At the HISS level, La3Cu2Sn4 (space group C2/m, No. 12) (-1% equibiaxial strain in (100)) shows a density of states within about 0.2 eV of the Fermi level of 0.313 states/eV per atom, an energy relative to the unstrained cell of 2.800 meV/atom and a mean in-plane stress, positive in tension of -1.726 GPa.
According to HSE06, Cu2SiSe3 (space group Cc, No. 9) ((010) in-plane biaxial strain of -2.4%, no out-of-plane cell relaxation) has a mean electron mass of 0.17 m_e.
According to MACE-MPA-0 (machine-learned potential), MnIr2Ga4 (space group R-3m, No. 166) has an elastic constant C44 of 25.92 GPa, a Poisson's ratio (Hill average) of 0.395, a longitudinal speed of sound in a polycrystal of 4.094 km/s, a transverse speed of sound in a polycrystal of 1.703 km/s and an elastic Debye temperature of 230.5 K.
At the HSE06 level, Au2HgSnSSe3 (space group Cm, No. 8) (remark: doubtful: it includes the strain energy of another functional's geometry) shows an energy of formation of -0.2 eV/atom.
At the WC level, LuGaO3 (space group Imma, No. 74) (remark: doubtful) shows a hole mass (harmonic mean over directions) of 1.504 m_e.
At the HSE06+D3 level, W3S2Se4 (space group P3m1) (+0.5% uniaxial strain along [11-20]) (remark: doubtful) shows a hole mass (harmonic mean over directions) of 0.809 m_e.
According to HSE06, Na4IrS4 (space group C2/m, No. 12) (remark: not the ground state) has an energy of formation of -0.7 eV/atom.
Experimentally, unstrained MoO2 (P42/mnm) has a volume of 11.02 Å³/atom (diffraction). According to PET-OMat-S (machine-learned potential), rutile molybdenum(IV) oxide (space group P42/mnm, No. 136) (+0.75% equibiaxial strain in (110)) has a volume of 12 Å³/atom.
According to PBE0@PBE, GeSi7 (space group P-4m2, No. 115) has a theoretical smallest direct gap of 1.808 eV.
At the PET-OMat-S (machine-learned potential) level, La2BiTe (space group Pmmn, No. 59) shows an energy relative to the I41/amd order of 3.240 meV/atom.
At the SevenNet-0 (machine-learned potential) level, Co2Pt7 (space group P-31m, No. 162) shows a lowest optical phonon at the zone centre (negative if imaginary) of 44.30 cm⁻¹.
According to rev-vdW-DF2, TaWPtS6 (space group Cm) has a volume of 19 Å³/atom.
At the r²SCAN level, YIn2Ga2As5 (space group Immm, No. 71) shows a volume of 22 Å³/atom.
At the PBEsol level, La2ZrN2Se2 (space group I4/mmm, No. 139) shows an elastic Debye temperature of 377.9 K.
According to r²SCAN, PbSn2Mg2Te5 (space group I4mm, No. 107) (+3% [110] uniaxial strain) has an energy relative to the unstrained cell of 7.937 meV/atom and a uniaxial stress, positive in tension of 2.604 GPa.
At the SCAN level, K5AuO2Se (space group P4/mmm, No. 123) shows a mean electron mass of 0.90 m_e.
According to r²SCAN, Sr2Pt4AgP3 (space group P-4m2, No. 115) has an energy of formation of -0.8 eV/atom.
According to vdW-DF-C09, ScCa2TaO6 (space group Fm-3m) has a theoretical smallest direct gap of 3.107 eV.
At the r²SCAN level, Cd6S2Se3Te (space group Pm, No. 6) (+0.8% [001] uniaxial strain) shows a mean electron mass of 0.10 m_e.
At the r²SCAN level, Co3PdNi2 (space group P2/m, No. 10) shows a bulk modulus of 209 GPa.
According to PBEsol, Si2N2O (space group Cmc21) has a mean electron mass of 0.46 m_e.
At the MACE-MPA-0 (machine-learned potential) level, Ir5Sn2 (space group P4/mmm, No. 123) shows a volume of 17 Å³/atom.
At the PBEsol level, Zr2CN (space group C2/m, No. 12) shows a density of states within about 0.2 eV of the Fermi level of 0.252 states/eV per atom.
According to rev-vdW-DF2, SnPt2S4Se2 (space group P3m1) (-0.75% biaxial strain in the (0001) plane) has a volume of 21 Å³/atom.